## Li$_{6}$VCl$_{8}$ Suzuki phase, neutral vacancy on the chlorine sublattice ($\mathrm{v_{Cl}}$) (5-fold site), 30 atoms per supercell, pure elements as reference
PET-OMat-S (machine-learned potential) results
ΔE$_{f}$: 4.2 eV

## WMo$_{3}$SeTe$_{7}$ in #156, neutral vacancy on the tellurium sublattice ($\mathrm{V_{Te}}$) (site 1 of 7), supercell of 36 atoms
optB86b-vdW results
total spin moment per cell: 1.951 μB
maximum spin magnetic moment on a single atom: 0.621 μB

## NbWS$_{2}$Se$_{2}$ in #8, isolated sheet, 1L nanosheet
optB88-vdW results
density of states within about 0.2 eV of the Fermi energy: 0.561 states/eV per atom

## GeSi$_{5}$N$_{8}$ in #6, neutral vacancy on the nitrogen sublattice ($\mathrm{V_{N}}$) (site 5 of 8), 28 atoms per supercell, pure elements as reference
DFT-PBEsol results
remark: doubtful
ΔE$_{f}$: 5.5 eV

## HfSSe in #11, isolated sheet, 1L nanosheet
HSE06@PBE results
calculated VBM–CBM gap: 1.7 eV

## Fe$_{3}$GaO$_{6}$ in #146
DFT-PBE results
maximum spin magnetic moment on a single atom: 3.781 μB

## YNbO$_{4}$ in #13, (0 0 1)-oriented surface, 10.6 Å thin film
HSE06@PBE results
calculated VBM–CBM gap: 5.5 eV
measured: YNbO4 (C2/c): optical gap = 4.4 eV (at an unstated temperature, from Tauc plots of transmittance, on a single crystal)

## PtPdCd$_{2}$ in #12
DFT-PBE results
a-axis length: 9.074 Å
b: 3.018 Å
c-axis length: 5.284 Å

## Ga$_{3}$AlAs$_{4}$ in #38, neutral arsenic self-interstitial ($\mathrm{As_{i}}$), 32 atoms per supercell, pure elements as reference
SevenNet-0 (machine-learned potential) results
ΔE$_{f}$: 2.2 eV

## rock-salt SrS
HSE06@PBE results
calculated VBM–CBM gap: 3.5 eV
measured: band gap = 4.1 eV (298 K)

## CdMnTe$_{2}$ in #164, (10-10)-oriented surface, 7.3 Å thin film
MACE-MPA-0 (machine-learned potential) results
remark: not the ground state
specific surface energy: 0.2 J m⁻²

## Pt$_{2}$NiPdSi$_{4}$ in #6
DFT-PBEsol results
ρ$_{calc}$: 9.843 g/cm3
mean nearest-neighbor separation: 2.376 Å
a-axis length: 5.458 Å
b: 3.503 Å
c-axis length: 11.78 Å
interaxial angle β in the conventional cell: 90.06 °

## Co$_{3}$NiSi$_{8}$ in #221, aluminum atom occupying a silicon lattice site ($\mathrm{Al_{Si}}$), substituted fraction x = 1/16
revPBE results
remark: doubtful: it includes the strain energy of another functional's geometry
substitution energy: 0.0 eV

## MgZnO2 in P3m1, (11-20) surface, 9.8 Å film
HSE06@PBE results
ionization energy: 7.2 eV

## half-Heusler MgPtSb, neutral antimony on the platinum site ($\mathrm{Sb_{Pt}}$), supercell of 24 atoms
DFT-PBE results
mean outward displacement of first-shell atoms from the defect site: 0.228 Å
maximum host-atom displacement: 0.231 Å

## ThSiO4 in I41/amd, (110) surface, 5.0 Å film
DFT (LDA) results
electron affinity (EA): 3.4 eV

## Co$_{3}$Ag$_{3}$Cu$_{3}$InPd$_{2}$ in #156
MS2 results
remark: doubtful: it includes the strain energy of another functional's geometry
E$_{f}$: 0.1 eV/atom

## HfTi$_{2}$NbN$_{4}$ in #12, (0 1 0)-oriented surface, 4.6 Å thin film
DFT-PBEsol results
specific surface energy: 3.0 J m⁻²

## montroydite (HgO) in #62, nitrogen atom occupying an oxygen lattice site ($\mathrm{N_{O}}$), substituted fraction x = 1/16
SevenNet-l3i5+D3(BJ) (machine-learned potential) results
substitution energy: 3.0 eV

## BiSbTe3 in Immm
DFT-PBE results
density of states within about 0.2 eV of the Fermi energy: 0.691 states/eV per atom

## RuCoAl2 in P4/mmm, (110) surface, 10.3 Å film
LDA (VWN) results
remark: doubtful: it includes the strain energy of another functional's geometry
specific surface energy: 2.6 J m⁻²

## 4H-Ge, (0001)-oriented surface, 20.0-Å-thick slab passivated with hydrogen
PW91 results
electron work function: 4.4 eV

## Zr$_{3}$TiO$_{8}$ in #121
PET-MAD-S 1.6 (machine-learned potential) results
V/N: 11 Å3/atom

## hexagonal close-packed Ni, (0001)-oriented surface, 8.0 Å thin film
DFT (LDA) results
total magnetic moment per atom: 0.6 μ_B/atom

## c-BN, (1 1 0)-oriented surface, 5.1 Å thin film
WC results
calculated lowest direct band-gap energy E$_{dir}$: 3.223 eV
measured: BN (hexagonal (layered), P63/mmc): smallest direct gap = 6.42 eV (film, 300 K, photocurrent excitation spectroscopy)

## CaNi2As2 in I4/mmm, (100) surface, 8.2 Å film
DFT-PBE results
electron work function: 4.1 eV

## Na4SeS5 in Cm
vdW-DF-cx results
remark: doubtful
conduction-band effective mass: 0.52 mₑ

## Hf$_{2}$ZrSnO$_{8}$ in #1
DFT-PBEsol results
mean nearest-neighbour (NN) distance of tin for a coordination number of 7: 2.183 Å

## NiPd$_{3}$ in #221
DFT-PBEsol results
ρ$_{calc}$: 11.51 g/cm3
mean nearest-neighbor separation: 2.682 Å
a-axis length: 3.792 Å
mean nearest-neighbour (NN) distance of nickel for a coordination number of 12: 2.682 Å
mean nearest-neighbour (NN) distance of palladium for a coordination number of 12: 2.682 Å

## TaRu$_{2}$Al in #123, (1 1 0)-oriented surface, 4.4 Å thin film
DFT-PBEsol results
electron work function: 4.7 eV

## 4H-SnSe$_{2}$, with -3% equibiaxial strain applied parallel to (0001)
PBE+D3(BJ) results
a-axis length: 3.724 Å
c-axis length: 12.33 Å

## TaNb$_{3}$ in #225, (1 1 0)-oriented surface, 9.4 Å thin film
DFT-PBE results
electron work function: 4.6 eV